CdSbO2Cl (P21/m), (010) surface, 10.0 Å film
functional: DFT-r2SCAN
ionization potential (IP): 6.1 eV

MgCu6Al (P-6m2, no. 187)
functional: WC
near-Fermi-level density of states (DOS, window half-width ≈ 0.4 eV): 0.293 states/eV per atom

Sc4GeTe3 (Cmmm), Br substituting for Te (site 2 of 2), 1 in 12
functional: DFT-r2SCAN
energy of substitution: 0.5 eV

Sn5Ge8Si (Cm, no. 8), bismuth substituting for tin (site 2 of 5), 1 in 15
functional: PET-OMat-S+D3(BJ) (machine-learned potential)
energy of substitution: 0.8 eV

KNO2(001) (P2_1/c, no. 14), 6.7 Å film
functional: DFT-r2SCAN
CBM depth below vacuum: 2.4 eV

ZrTi2WN2 (Amm2), (010) surface, 13.8 Å film
functional: DFT-r2SCAN
surface energy per unit area: 2.0 J/m^2

LiCa2NSe (P4/mmm, no. 123), neutral missing nitrogen atom, 40-atom cell
functional: DFT-PBEsol
mean outward displacement of first-shell atoms from the defect site: 0.130 Å
maximum host-atom displacement Δr_max: 0.130 Å

Ga2Te5 (I4/m, no. 87), platinum substituting for tellurium (4-fold site), 1 in 20
functional: DD-PBE0
computed largest energy gap near the Fermi level: 1.473 eV
computed ε(lowest unoccupied) − ε(highest occupied): 1.473 eV
measured: Ga2Te5 (I4/m): smallest direct gap 1.36 eV (film, optical absorption corrected for scattering)

Hf2Ti3Nb3C4 (P3m1, no. 156), phosphorus substituting for carbon (site 3 of 4), 1 in 16
functional: DFT-r2SCAN
energy of substitution: 1.2 eV

MgCd6Se3Te4 (R3m, no. 160), neutral missing tellurium atom (site 3 of 4), 42-atom cell, from the pure elements
functional: DFT-r2SCAN
formation energy E_f: 2.8 eV

U2PN2(10-11) (P-3m1, no. 164), 8.7 Å film
functional: PBEsol+SOC
remark: doubtful
E_vac − E_F: 2.4 eV

BaInVF6 (P3m1, no. 156), neutral vanadium interstitial, 27-atom cell
functional: WC
net μ_spin per cell: 11 μB
largest local spin magnetic moment μ_spin: 2.501 μB

Ba4ZrTaRu2O12 (R-3m)
functional: MACE-MPA-0 (machine-learned potential)
volume per atom: 15 A^3/atom

Ba2AuZn3 (Fmmm, no. 69), copper substituting for gold, 1 in 4
functional: vdW-DF2
remark: doubtful: it includes the strain energy of another functional's geometry
energy of substitution: 1.2 eV

YSc3Cu4 (P4/mmm, no. 123), tantalum substituting for scandium (site 3 of 3), 1 in 12
functional: DFT-r2SCAN
energy of substitution: 1.2 eV

HfSeTe (Cm, no. 8), 2D sheet, 2 layers
functional: rVV10
E_vac − E_F: 5.0 eV